First-principles data

crystal & symmetry & system & method & remark & result & observed \\
\hline
Ca3SbBr3 & Pm-3m & Sn substituting for Sb, 1 in 4 & LDA & doubtful: the moment doesn't fit the electron count, so bands are partly filled on this k-mesh & theoretical widest DOS gap near the Fermi level E$_F$ 1.123 eV; theoretical energy gap between occupied and unoccupied states 0.000 eV & - \\
2H-ScCuO2 & P63/mmc & - & rSCAN & - & theoretical widest DOS gap near the Fermi level E$_F$ 2.620 eV; theoretical energy gap between occupied and unoccupied states 2.620 eV & ScCuO2 (phase not stated): optical gap = 3.3 eV \\
K3CuC4N4 & R3c & neutral Li interstitial, 24-atom cell & RS-DDH & - & theoretical widest DOS gap near the Fermi level E$_F$ 4.084 eV; theoretical energy gap between occupied and unoccupied states 2.379 eV; total magnetic moment per cell 1 μB; largest on-site spin moment 0.051 μB & - \\
GaS & C2/m & neutral S vacancy (site 3 of 3), 36-atom cell & GW (G₀W₀@r²SCAN) & - & theoretical widest DOS gap near the Fermi level E$_F$ 2.394 eV; theoretical energy gap between occupied and unoccupied states 2.394 eV & undoped GaS (P63/mmc): band gap = 2.5 eV \\
InGa$_3$Al$_4$P$_8$ & No. 1 & Pb-on-Ga substitution (site 2 of 3), 1/6 substitution & HSE06 & - & theoretical widest DOS gap near the Fermi level E$_F$ 1.168 eV; theoretical energy gap between occupied and unoccupied states 0.000 eV & - \\
Ruddlesden-Popper Ba$_2$ZrO$_4$ & No. 139 & Zn-on-Zr substitution, 1/5 substitution & HSE06 & - & theoretical widest DOS gap near the Fermi level E$_F$ 3.510 eV; theoretical energy gap between occupied and unoccupied states 0.765 eV; total magnetic moment per cell 2 μB; largest on-site spin moment 0.666 μB & - \\
CdZnSSe & No. 160 & neutral Se vacancy (site 3 of 4), supercell of 48 atoms & r²SCAN+D3(BJ) & - & theoretical widest DOS gap near the Fermi level E$_F$ 0.877 eV; theoretical energy gap between occupied and unoccupied states 0.877 eV & Cd0.5Zn0.5S0.5Se0.5 (wurtzite, P63mc): band gap = 2.45 eV (film, 300 K, optical transmission) \\
CdZn5SSe5 & P3m1 & In substituting for Zn (site 1 of 5), 1 in 15 & HSE06 & - & theoretical widest DOS gap near the Fermi level E$_F$ 1.598 eV; theoretical energy gap between occupied and unoccupied states 0.000 eV & - \\
AlSeAt & No. 12 & - & HSE06+D3(BJ) & - & theoretical widest DOS gap near the Fermi level E$_F$ 1.966 eV; theoretical energy gap between occupied and unoccupied states 1.966 eV & - \\
VAl$_2$B$_2$O$_7$ & No. 155 & Hf-on-vanadium substitution, 1/4 substitution & HSE06 & - & theoretical widest DOS gap near the Fermi level E$_F$ 2.356 eV; theoretical energy gap between occupied and unoccupied states 0.584 eV; total magnetic moment per cell 11 μB; largest on-site spin moment 2.668 μB & - \\
keatite (SiO2) & P43212 & Cr substituting for Si (site 1 of 2), 1 in 12 & TM & - & theoretical widest DOS gap near the Fermi level E$_F$ 1.976 eV; theoretical energy gap between occupied and unoccupied states 1.976 eV & undoped SiO2 (quartz, P3121): band gap = 9.0 eV (approximate) \\
ordered Sn$_{0.375}$Si$_{0.625}$ & No. 121 & - & LMBJ & - & theoretical widest DOS gap near the Fermi level E$_F$ 1.042 eV; theoretical energy gap between occupied and unoccupied states 1.042 eV & - \\
K2NiF4-type barium orthostannate & - & Nb-on-Sn substitution, 1/5 substitution & HSE06 & - & theoretical widest DOS gap near the Fermi level E$_F$ 3.378 eV; theoretical energy gap between occupied and unoccupied states 1.348 eV; total magnetic moment per cell 1 μB; largest on-site spin moment 0.539 μB & - \\
Al$_{21}$Si$_2$P$_{10}$As$_9$ & No. 1 & two solute atoms near each other & r²SCAN-L & - & theoretical widest DOS gap near the Fermi level E$_F$ 0.877 eV; theoretical energy gap between occupied and unoccupied states 0.877 eV & - \\
Rb2HgSnTe4 & I-42m & - & PBE0 & - & theoretical widest DOS gap near the Fermi level E$_F$ 2.116 eV; theoretical energy gap between occupied and unoccupied states 2.116 eV & - \\
SnGe4Se3Te2 & Cm & neutral Sn-on-Te antisite (3-fold site), 30-atom cell & r2SCAN & - & theoretical widest DOS gap near the Fermi level E$_F$ 0.227 eV; theoretical energy gap between occupied and unoccupied states 0.030 eV & - \\
Na$_3$Ca$_3$AlSb$_4$ & No. 186 & - & HSE06 & - & theoretical widest DOS gap near the Fermi level E$_F$ 1.032 eV; theoretical energy gap between occupied and unoccupied states 1.032 eV & - \\
BaSrAg2Te2F2 & P4mm & H substituting for F, 1 in 8 & HSE06 & - & theoretical widest DOS gap near the Fermi level E$_F$ 2.414 eV; theoretical energy gap between occupied and unoccupied states 2.414 eV & - \\
MgCd$_4$ZnTe$_6$ & No. 156 & - & LDA & - & theoretical widest DOS gap near the Fermi level E$_F$ 0.646 eV; theoretical energy gap between occupied and unoccupied states 0.646 eV & - \\
Cu$_2$ZrSSeTe & No. 2 & As-on-Te substitution, 1/4 substitution & HSE06 & - & theoretical widest DOS gap near the Fermi level E$_F$ 0.268 eV; theoretical energy gap between occupied and unoccupied states 0.000 eV & - \\
Sc$_2$InN$_3$ & No. 47 & Al-on-In substitution, 1/4 substitution & LDA (VWN) & - & theoretical widest DOS gap near the Fermi level E$_F$ 0.668 eV; theoretical energy gap between occupied and unoccupied states 0.668 eV & - \\
Hf$_3$ZrS$_6$Se$_2$ & No. 6 & - & DD-RSH-CAM & - & theoretical widest DOS gap near the Fermi level E$_F$ 1.627 eV; theoretical energy gap between occupied and unoccupied states 1.627 eV & - \\
magnesium orthovanadate & No. 64 & Sn-on-vanadium substitution, 1/4 substitution & r2SCAN & - & theoretical widest DOS gap near the Fermi level E$_F$ 3.095 eV & undoped Mg3V2O8 (Cmce): optical gap = 3.85 eV (fundamental absorption boundary, optical absorption) \\
Ga$_6$AlAs$_7$ & No. 119 & - & PBE0 & - & theoretical widest DOS gap near the Fermi level E$_F$ 2.050 eV; theoretical energy gap between occupied and unoccupied states 2.050 eV & - \\